{"formula": "monoclinic Ba₈Fe₃N₈", "sg": "No. 12", "xc": "r²SCAN", "volume per atom [Å³/atom]": 22.2}
{"formula": "triclinic C₈H₅BF₃IO₄", "sg": "No. 2", "xc": "r²SCAN+rVV10", "volume per atom [Å³/atom]": 11.3, "experiment": "volume = 12.29 Å³/atom (298 K, diffraction)"}
{"formula": "triclinic Nd₂As₄O₉", "sg": "No. 2", "xc": "r²SCAN", "volume per atom [Å³/atom]": 15.9}
{"formula": "triclinic V₃SeI₇", "sg": "No. 1", "xc": "r²SCAN+U+rVV10", "volume per atom [Å³/atom]": 32.2}
{"formula": "hexagonal MgAuAs", "sg": "No. 194", "xc": "r²SCAN", "volume per atom [Å³/atom]": 19.8}
{"formula": "Sc3Pt3Zn", "sg": "Cmcm", "xc": "r²SCAN", "volume per atom [Å³/atom]": 18.4}
{"formula": "ZrCo2GaAl4", "sg": "I4/mmm", "xc": "r²SCAN", "volume per atom [Å³/atom]": 14.3}
{"formula": "orthorhombic Rb₂CuP", "sg": "No. 63", "xc": "r²SCAN+rVV10", "volume per atom [Å³/atom]": 28.4}